Calculated properties

Compound & Space group & System & measured & Method & Atomic volume [Å3/atom] \\
\hline
Mg$_{2}$V$_{2}$O$_{7}$ & C2/m & - & Mg2V2O7 (P-1): volume 12.13 Å³/atom (diffraction) & r²SCAN & 12.0 \\
LiRu$_{2}$Ge$_{2}$ & Amm2 & - & - & r²SCAN & 15.1 \\
Ra$_{2}$FeNbO$_{6}$ & P6$_{3}$mc & - & - & r²SCAN & 14.8 \\
LaPt$_{2}$ & P6$_{3}$/mmc & - & LaPt2 (Fd-3m): volume 19.58 Å³/atom (diffraction) & r²SCAN & 20.1 \\
HeCu$_{4}$Al$_{8}$ & Pm$\bar{3}$m & NM calculation & - & r²SCAN & 14.9 \\
WTeSe & C2/m & - & - & optB86b-vdW & 23.8 \\
La$_{2}$Os$_{2}$Cl & P$\bar{6}$m2 & - & - & r²SCAN & 26.6 \\
Ni$_{2}$AlSi$_{3}$ & Pn$\bar{3}$m & - & - & r²SCAN & 13.2 \\
GdRuP & P4/nmm & - & - & r²SCAN & 18.5 \\
Hf3GeN & Cmcm & - & - & r²SCAN & 16.1 \\
ThFe2Si2 & I4/mmm & no spin & - & GGA-PBE & 15.7 \\
C5H3O4 & P21/c & - & - & r²SCAN & 11.2 \\